DFT results

1. alpha-lithium aluminate [R-3m, #166]: DFT-PBE cell volume per atom 8.4 Å³ per atom; vs experiment: LiAlO2 (P41212): volume = 10.52 Å³/atom (diffraction)
2. cadmium diarsenide [I4122, #98], -2.4% biaxial strain in (001), no Poisson relaxation: r2SCAN+rVV10 calculated band gap 0.55 eV; vs experiment: unstrained CdAs2 (I4122): band gap = 1.0 eV (298 K)
3. LaRhSi3 [I4mm, #107]: DFT-PBEsol ρ(300 K) 28.3 μΩ·cm
4. TaNbC [P3m1, #156]: DFT-PBEsol lowest zone-center optical phonon frequency (negative if imaginary) 148.9 cm⁻¹, basal-plane resistivity due to electron-phonon scattering at room temperature 22.58 μΩ·cm, e-ph resistivity at room temperature (I ∥ c) 18.71 μΩ·cm, electron-phonon coupling constant λ 0.176, electronic mean free path at room temperature 14.81 nm